[r2SCAN] KBeF3 (space group Pm-3m): calculated band gap = 9.21 eV
[r2SCAN] Sr4Fe4O11 (space group Pmmm): volume per atom = 11.9 Å^3/atom; vs observed: Sr4Fe4O11 (Cmmm): volume 12.17 Å³/atom (diffraction)
[r²SCAN+rVV10] Li2EuSiO4 (space group I-42m): maximum local moment m_max = 6.73 μB, saturation magnetization = 0.93 T, E(lowest non-FM order) − E(FM) = 2 meV per magnetic atom
[r2SCAN] La2IrSi (space group Pmn2_1): volume per atom = 25.3 Å^3/atom
[r2SCAN] Sb6O13 (space group Imm2): density = 5.69 g/cc, formation energy with respect to competing phases = 55 meV per atom, atomisation energy per atom = 4.16 eV/atom
[r²SCAN+U] RbMnF6 (space group Fm-3m): net magnetic moment μ = 0.25 μB/atom
[r²SCAN+rVV10] InPaO4 (space group P2/c): volume per atom = 12.7 Å^3/atom
[AFQMC on cohesion (with the RPA's size correction)] Na2Se2 (space group P63/mmc): E_coh (AFQMC) = 2.83 eV/atom, relative correlation contribution to the cohesive energy = 40 %
[r²SCAN+rVV10] CoPt4SnSe12 (space group C2/m): Se p-orbital weight at the Fermi level E_F = 82 %
[r2SCAN] Eu2HF3 (space group Pmn2_1): volume per atom = 14.7 Å^3/atom
[r2SCAN] Hf3B4C (space group P6_3/mmc): volume per atom = 10.5 Å^3/atom
[r2SCAN] RbP2N3F2 (space group P31m): modulus of rigidity (G) = 34 GPa, E-modulus = 79 GPa
[r2SCAN] SrAlSbTe4 (space group Pmma): heat of formation = -0.71 eV/atom
[HSE06] Na2P3 (space group Fmmm): calculated band gap = 0.57 eV
[r2SCAN] Sc2Hf6Zr (space group Cmcm): density = 10.15 g/cc, formation energy with respect to competing phases = 15 meV per atom, atomisation energy per atom = 5.76 eV/atom, density of states at the Fermi energy = 0.64 per eV per atom
[PBE] CsKSe (space group Imma): density = 2.25 g/cc, formation energy with respect to competing phases = 101 meV per atom, atomisation energy per atom = 2.40 eV/atom